wurtzite ZnO (space group P6<sub>3</sub>mc) ([0001]–[11-20] shear strain: +4.5%) was studied in PET-OMat-S+D3(BJ) (machine-learned potential), where its average lattice thermal conductivity at room temperature equals 42.70 W/(m K), its lattice thermal conductivity perpendicular to the c axis at room temperature equals 41.03 W/(m K), its lattice thermal conductivity parallel to c (300 K) equals 46.03 W/(m K) and its average κ<sub>L</sub> at room temperature (isotopically pure) equals 47.37 W/(m K). Experimentally, unstrained ZnO (P63mc) has a thermal conductivity of 54 W/(m K) (300 K, handbook value) and a thermal conductivity of 54 W/(m K) (single crystal, along c, 300 K). Experimentally, unstrained ZnO (wurtzite, P63mc) has a thermal conductivity of 60 W/(m K) (in the basal plane). TiNb<sub>2</sub>AlC<sub>3</sub> (space group R3m) was studied in PBEsol+DMFT, where its calculated band gap equals 0.0 eV. Pd<sub>3</sub>In (space group R-3m) was studied in PBEsol, where its DOS within ~0.4 eV of E<sub>F</sub> equals 0.784 states/eV per atom and its highest Gamma-point phonon wavenumber of the calculated cell equals 205.0 cm-1. Within PBEsol, B<sub>2</sub>AsBi (space group P-4m2) is found to have a Hill shear modulus of 86.56 GPa, a modulus of elasticity (Hill average) of 204.4 GPa, a c<sub>11</sub> of 237.3 GPa, a c<sub>12</sub> of 21.21 GPa and a c<sub>13</sub> of 60.61 GPa. Within rev-vdW-DF2, Ag3TaS3Te (space group R3m) is found to have an E<sub>form</sub> of -0.4 eV per atom. Within HSE06, Sc<sub>3</sub>S<sub>4</sub> (space group I4/mmm) ((100)-plane biaxial strain: +1.6%, cell clamped out of plane) is found to have a DOS within ~0.2 eV of E<sub>F</sub> of 0.228 states/eV per atom, a strain energy E<sub>s</sub> of 7.053 meV per atom and a mean in-plane stress (negative in compression) of 3.418 GPa. Within PBEsol, Cd<sub>3</sub>Al<sub>3</sub>Sb<sub>3</sub>SO<sub>2</sub> (space group Cm) is found to have a DOS within ~0.4 eV of E<sub>F</sub> of 0.144 states/eV per atom, a highest Gamma-point phonon wavenumber of the calculated cell of 664.8 cm-1 and an alloy formation enthalpy from the R3m parent compounds CdAlSbS and CdAlSbO of 8.802 meV per atom. Within BEEF-vdW, NaGaSe<sub>2</sub> (space group P-3m1) is found to have a Debye temperature from elastic wave velocities of 236.2 K. LiY<sub>2</sub>AuO<sub>2</sub>Te<sub>2</sub> (space group P-4m2) (+2.4% uniaxial strain parallel to [100]) was studied in GW (G0W0 from HSE06), where its calculated band gap equals 1.6 eV. Within HSE06, RuGe (space group R-3m) is found to have a DOS within ~0.2 eV of E<sub>F</sub> of 0.984 states/eV per atom and a mean Fermi velocity ⟨v<sub>F</sub>⟩ of 3.376 10⁵ m/s. CaAu<sub>3</sub>Si (space group I4mm) was studied in HISS (remark: doubtful: it relaxed to a cell whose proportions differ from the given one's by over 8%), where its calculated band gap equals 0.0 eV. WSe<sub>3</sub> (space group Im-3) (ε<sub>biax</sub> = -2% in the (001) plane) was studied in MACE-MPA-0 (machine-learned potential), where its strain energy E<sub>s</sub> equals 6.777 meV per atom and its mean in-plane stress (negative in compression) equals -2.813 GPa. GaScIn<sub>2</sub>N<sub>4</sub> (space group Cm) was studied in PBEsol, where its calculated lowest direct bandgap equals 1.575 eV. Cd5Zn (space group P-6m2) (on the lattice of Mg5Zn) was studied in HSE06, where its calculated band gap equals 0.0 eV. Cu (space group Fm-3m) ([001]–[110] shear strain: +5.4%) was studied in rSCAN, where its DOS within ~0.2 eV of E<sub>F</sub> equals 0.282 states/eV per atom, its mean Fermi velocity ⟨v<sub>F</sub>⟩ equals 11.56 10⁵ m/s and its shearing stress equals 4.862 GPa. ZrGe (space group Cmcm) was studied in HSE06, where its DOS within ~0.2 eV of E<sub>F</sub> equals 0.278 states/eV per atom and its mean Fermi velocity ⟨v<sub>F</sub>⟩ equals 4.646 10⁵ m/s. Fe<sub>2</sub>RuAl<sub>3</sub> (space group P4/mmm) was studied in SevenNet-l3i5 (machine-learned potential), where its Hill shear modulus equals 92.71 GPa, its modulus of elasticity (Hill average) equals 238.5 GPa, its c<sub>11</sub> equals 273.8 GPa, its c<sub>12</sub> equals 134.3 GPa, its c<sub>13</sub> equals 134.9 GPa and its c<sub>33</sub> equals 321.6 GPa. Within r²SCAN, NaGaAs (space group C2/m) (ε<sub>biax</sub> = -1% in the (001) plane) is found to have a calculated band gap of 0.6 eV. Within PET-OMat-S (machine-learned potential), CaLaYZn (space group I4/mmm) is found to have a c<sub>44</sub> of 20.36 GPa, a VRH Poisson's ratio of 0.263, a longitudinal wave velocity of the polycrystalline aggregate of 3.427 km/s, a polycrystalline shear wave velocity of 1.944 km/s and a Debye temperature from elastic wave velocities of 202.7 K. NiAs-type TiAs (6 GPa) was studied in HSE06, where its DOS within ~0.2 eV of E<sub>F</sub> equals 0.579 states/eV per atom and its mean Fermi velocity ⟨v<sub>F</sub>⟩ equals 3.311 10⁵ m/s. TiTa<sub>3</sub>Zr<sub>2</sub>N<sub>6</sub> (space group R32) was studied in PBEsol, where its V/N equals 11 Å³ per atom. Mg<sub>2</sub>NiAg<sub>3</sub> (space group R-3m) was studied in PET-OMat-S (machine-learned potential), where its V/N equals 18 Å³ per atom. Within PBEsol, Mg<sub>3</sub>Zn<sub>2</sub>S<sub>5</sub> (space group R3m) (in the unit cell of Cd<sub>3</sub>Zn<sub>2</sub>S<sub>5</sub>) is found to have a softest optical mode frequency at q = 0 (negative if unstable) of 47.53 cm-1, an average high-frequency dielectric constant of 4.885, a directionally averaged long-wavelength refractive index of 2.210 and an optical anisotropy Δn (n<sub>e</sub> − n<sub>o</sub>) of -0.044. Within PET-OMat-S (machine-learned potential), Li<sub>2</sub>TlGaTe<sub>4</sub> (space group I-4) (-2% uniaxial strain parallel to [001]) is found to have a V/N of 33 Å³ per atom.